{"compound": "3C-SiC", "method": "PBE+D3(BJ)", "remark": "doubtful: it includes the strain energy of another functional's geometry", "formation energy [eV/atom]": -0.32, "experiment": "formation enthalpy -65.3 kJ/mol (β, cubic, 298 K)"}
{"compound": "InCu2Sb", "space_group": "P-6m2", "method": "r2SCAN", "remark": "doubtful: it includes the strain energy of another functional's geometry", "formation energy [eV/atom]": -0.04}
{"compound": "ordered PdGe₀.₅Si₀.₅", "space_group": "#25", "method": "PET-OMat-S (machine-learned potential)", "formation energy [eV/atom]": -0.35}
{"compound": "CoAgGaSb", "space_group": "#31", "method": "r2SCAN", "remark": "doubtful: it includes the strain energy of another functional's geometry", "formation energy [eV/atom]": 0.18}
{"compound": "SrMg₂PAs", "space_group": "#99", "method": "r2SCAN", "formation energy [eV/atom]": -1.02}
{"compound": "PbZnSe₂", "space_group": "#140", "method": "PET-MAD-S 1.6 (machine-learned potential)", "formation energy [eV/atom]": -0.62}
{"compound": "B₆N₅Sb", "space_group": "#8", "method": "LDA", "formation energy [eV/atom]": -0.87}
{"compound": "B2 TiRu", "space_group": "Pm-3m", "method": "PBEsol", "formation energy [eV/atom]": -0.75, "experiment": "formation enthalpy -154 kJ/mol, or -0.7981 eV/atom (calorimetry)"}
{"compound": "ScHf₂Nb", "space_group": "#25", "method": "optB88-vdW", "remark": "doubtful: it includes the strain energy of another functional's geometry", "formation energy [eV/atom]": 0.08}
{"compound": "HfW2Si6", "space_group": "C222", "method": "r2SCAN", "formation energy [eV/atom]": -0.30}
{"compound": "MoW₆Co", "space_group": "#187", "method": "MACE-MPA-0 (machine-learned potential)", "formation energy [eV/atom]": 0.40}
{"compound": "MnFeAs", "space_group": "P-62m", "method": "SCAN", "remark": "doubtful: it includes the strain energy of another functional's geometry", "formation energy [eV/atom]": -0.29}
{"compound": "Ga3YN4", "space_group": "P-43m", "method": "PET-OMat-S (machine-learned potential)", "formation energy [eV/atom]": -0.63}
{"compound": "Cd2SnMgO4", "space_group": "Pmm2", "method": "MACE-MPA-0+D3(BJ) (machine-learned potential)", "formation energy [eV/atom]": -1.59}
{"compound": "ordered TaSe₁.₅S₀.₅", "system": "atomically thin sheet", "method": "PBE", "remark": "doubtful: it includes the strain energy of another functional's geometry", "formation energy [eV/atom]": -0.84}
{"compound": "CoFe", "space_group": "#12", "method": "TPSS", "remark": "doubtful: it includes the strain energy of another functional's geometry", "formation energy [eV/atom]": -0.04}